As measured, Ag2S (P21/c) has a band gap of 1.1 eV (approximate value) and a band gap of 1.1 eV. When silver(I) sulfide [Pn$\bar{3}$m] is calculated with HSE06, the calculated E$_{g}$ (direct) is 2.73 eV and the calculated SOC-corrected band gap is 2.62 eV.

We ran r2SCAN on LaPd2Hg3 [P6/mmm] and found that its volumetric mass density is 11.99 g/cm3, its E$_{compound}$ − E$_{competing}$ phases is 96 meV atom⁻¹, its crystal binding energy relative to isolated atoms is 2.69 eV/atom and its DOS(E$_{F}$) is 0.66 per eV per atom.

We ran phonons at Γ and the response to a field (r2SCAN+rVV10) on Ag$_{3}$Au$_{3}$Ge$_{10}$P$_{12}$ [R3m] (temperature: 900, bands: hse06, carriers: electrons, doping: 19) and found that its DC dielectric constant specified in the AMSET settings is 20.3 and its ħω_po is 14 meV.

We ran Boltzmann equation in the hybrid HSE06 on BIT [I$\bar{4}$3d] (temperature: 300) and found that its average lattice thermal conductivity at 300 K from the Boltzmann transport equation (HSE06) is 1.56 W/m-K, its κ$_{L}$ along the lowest-κ direction at 300 K (HSE06, BTE) is 1.56 W/m-K, its ratio of maximum to minimum directional lattice thermal conductivity at 300 K from the Boltzmann transport equation with HSE06 is 1.00, its mean fractional phonon linewidth ⟨Γ/ω⟩ at T = 300 K from HSE06 is 3.2 % and its fractional contribution of the wave-like channel to κ$_{ph}$ at T = 300 K (BTE, HSE06 force constants) is 30.70 %.

In the lab, LiF (NaCl type, Fm-3m) shows a cohesive energy of 4.42 eV per atom. In the lab, LiF (rock-salt, Fm-3m) shows a density of 2.6 g/cm³. We ran r2SCAN on wurtzite lithium fluoride and found that its volumetric mass density is 2.19 g/cm3, its E$_{compound}$ − E$_{competing}$ phases is 32 meV atom⁻¹ and its crystal binding energy relative to isolated atoms is 4.37 eV/atom.

When the (10$\bar{1}$4) surface of YNbB$_{4}$ [P6/mmm] is calculated with r2SCAN, the surface energy σ is 2.17 J m-2.

In experiments on Lu2O3 (Ia-3), the thermal conductivity is 12.6 W/(m K) (single crystal, undoped). We ran Boltzmann equation in r2SCAN on cubic lutetium(III) oxide (temperature: 300) and found that its average κ$_{L}$ (r2SCAN, 300 K) is 13.8 W/m-K, its lattice contribution to the thermal conductivity along the least conducting axis at 300 K, calculated by solving the BTE with the r²SCAN functional is 13.80 W/m-K, its κ$_{L}$,max/κ$_{L}$,min at 300 K (r2SCAN, BTE) is 1.00, its r2SCAN Boltzmann-equation mean phonon linewidth relative to frequency at 300 K is 1.25 % and its fraction of the phonon thermal conductivity carried by interband tunneling at 300 K (r2SCAN BTE) is 7.56 %.

When the (11$\bar{2}$0) surface of NiPtO$_{3}$ [R3c] is calculated with r2SCAN+U, the workfunction is 6.23 eV.

We ran r2SCAN-L on rhombohedral YOF [R-3m] (element: F) and found that its mean ¹⁹F isotropic shielding is 234 ppm and its range of ¹⁹F NMR shieldings across sites is 0 ppm.

When HfV$_{3}$O$_{8}$ [Pc] is calculated with r2SCAN+U (remark: the magnetic order is undecided), the largest atomic magnetic moment is 0.79 μB, the volume magnetization μ$_{0M}$ is 0.09 T and the energetic preference for ferromagnetism over the lowest-lying alternative ordering is -4 meV per magnetic atom.

We ran linear response in PBEsol on HfTeS [P$\bar{3}$m1] (remark: relaxed again to a volume 9% smaller than its try's) and found that its electron-phonon coupling constant λ is 0.31.

We ran Boltzmann equation in PET-MAD, on a structure that the potential relaxed and DFT didn't on ordered Cd$_{0.25}$Zn$_{0.75}$O [P$\bar{4}$m2] (temperature: 300) and found that its relative coherence contribution to the lattice thermal conductivity at 300 K (BTE, machine-learned potential) is 3.37 %, its 4ph share of the total scattering rate of heat-carrying phonons at 300 K (phonon BTE with an ML potential) is 9.5 %, its MFP below which phonons contribute 50% of κ$_{lat}$ at 300 K (ML potential, BTE) is 20.9 nm, its aa component of the lattice thermal conductivity tensor at 300 K (phonon Boltzmann equation, ML interatomic potential) is 13.52 W/m-K, its MLIP-based phonon thermal conductivity in the b direction at 300 K from Boltzmann transport theory is 13.52 W/m-K and its lattice thermal conductivity along the c axis at 300 K (BTE, MLIP) is 4.81 W/m-K.

We ran r2SCAN on Ca$_{4}$ZrN$_{3}$ [R$\bar{3}$m] and found that its average volume per atom is 19.5 Å^3/atom.

We ran an index that was given by hand on Sc$_{2}$Ti$_{5}$O$_{13}$ [C2/c] (gap: HSE06, wavelength: 365, pitch: 164, height: 292) (remark: with an index that was given by hand) and found that its flat-lens zone efficiency η under 365 nm illumination is 87 %, its film refractive index at 365 nm is 2.58 and its film extinction coefficient at 365 nm is 0.00.

We ran SCAN on IrMo$_{2}$O$_{6}$ [P4$_{2}$/mnm] and found that its volumetric mass density is 8.13 g/cm3 and its DOS(E$_{F}$) is 0.22 per eV per atom.

We ran r2SCAN on MgTaN$_{2}$ [P6$_{3}$/mmc] and found that its majority-minus-minority spin polarisation of the current is 4 %, its smallest unscreened plasma frequency for any polarisation direction is 2.27 eV, its ħω_p (largest principal component) is 2.83 eV, its bulk resistivity times mean free path, ρ$_{0λ}$ is 27.5 10⁻¹⁶ Ω m², its ρλ figure of merit along the optimum axis is 27.0 10⁻¹⁶ Ω m² and its highest ρλ among the transport axes is 27.8 10⁻¹⁶ Ω m².

When Y4GaS3 [Pm-3m] is calculated with r2SCAN, the E$_{form}$ is -1.93 eV/atom.

When TlTaS$_{3}$ [Pnma] (temperature: 600, bands: hse06, carriers: electrons, doping: 19) is calculated with strained cells' levels (r2SCAN, without spin-orbit coupling), the conduction-band deformation potential is 1.9 eV.

We ran r2SCAN on FeBe4Ge [F-43m] and found that its E$_{form}$ is 0.02 eV/atom.

We ran Boltzmann equation in PET-MAD, on a structure that the potential relaxed and DFT didn't, with Cu's mass set to 6.9 on LiZr$_{2}$Rh$_{2}$CuSn$_{2}$ [R3m] (temperature: 300, mass of: Cu, mass: 6.9) and found that its direction-averaged lattice thermal conductivity κ$_{lat}$ at 300 K from the phonon BTE with a machine learning potential and one element's atomic mass altered is 2.63 W/m-K, its maximum directional κ$_{lat}$ at T = 300 K from the phonon BTE with an ML potential and an artificial mass for one element is 2.66 W/m-K, its smallest eigenvalue of κ$_{lat}$ (MLIP, phonon BTE, T = 300 K, one element's mass altered) is 2.57 W/m-K, its ratio of κ$_{ph}$ along the most conductive direction to that along the least conductive at 300 K with one element assigned a different mass (Boltzmann transport, ML force field) is 1.04, its isotopically pure κ$_{lat}$ at 300 K (orientational average, phonon BTE, machine-learned force field, mass substitution on one element) is 2.65 W/m-K and its average phonon linewidth-to-frequency ratio at 300 K from the Boltzmann transport equation using a machine-learned potential with the mass of one element altered is 2.75 %.

When CuCd$_{3}$AlTe$_{5}$ [P1] is calculated with r2SCAN+rVV10, the net magnetic moment μ is 0.00 μ_B/atom.

We ran r2SCAN on Li$_{3}$W$_{2}$N$_{4}$ [P$\bar{6}$m2] and found that its B$_{0}$ is 157 GPa.

In experiments on ZnBr2 (I41/acd), the volume is 29.42 Å³/atom (diffraction). We ran HSE06+D3 on zinc(II) bromide [Ibam] and found that its average volume per atom is 30.0 Å^3/atom.

We ran r2SCAN on Si$_{11}$As$_{4}$ [C2/m] and found that its E$_{form}$ is -0.04 eV/atom.

When La$_{5}$Ir$_{2}$B$_{6}$ [R$\bar{3}$m] is calculated with r2SCAN (remark: the magnetic order is undecided), the net magnetic moment μ is 0.04 μ_B/atom.

When CaAlO(BO$_{3}$) [Pccn] is calculated with HSE06, the calculated band gap E$_{g}$ is 6.59 eV.

When Sc$_{3}$ZrRh$_{4}$SbTe$_{3}$ [P$\bar{4}$2m] is calculated with r2SCAN+rVV10, the calculated E$_{g}$ (direct) is 1.07 eV.

We ran Boltzmann transport in two models of scattering (r2SCAN's bands fitted to HSE06's, with spin-orbit coupling) on Li$_{2}$LaScCd$_{2}$Sb$_{4}$ [P$\bar{3}$m1] (temperature: 300, bands: hse06, doping: 20) and found that its two-signed S(300 K) is 0.0 μV/K.

We ran r2SCAN on the (211) surface of Ta$_{3}$Os [Pm$\bar{3}$n] and found that its surface energy σ is 3.23 J m-2.

When Ba2BiAlTe3Se2 [Pnma] is calculated with Meep, on r2SCAN with the gap of HSE06, the wire-grid polarizer extinction ratio at 248 nm is 49.5 dB and the wire-grid transmission for the passed polarisation at 248 nm is 41 %.

When Cu$_{2}$HfO$_{4}$ [I4$_{1}$/a] is calculated with r2SCAN+U, the average volume per atom is 10.1 Å^3/atom.

We ran Boltzmann equation in r2SCAN+rVV10 on MoB$_{2}$S$_{4}$ [P$\bar{3}$m1] (temperature: 300) and found that its isotropic average of the lattice thermal conductivity tensor at 300 K (Boltzmann transport, r2SCAN meta-GGA) is 90.11 W/m-K, its mean fractional phonon linewidth ⟨Γ/ω⟩ at T = 300 K from vdW-corrected r²SCAN is 0.2 % and its fraction of the phonon thermal conductivity carried by interband tunneling at 300 K (r2SCAN BTE) is 0.00 %.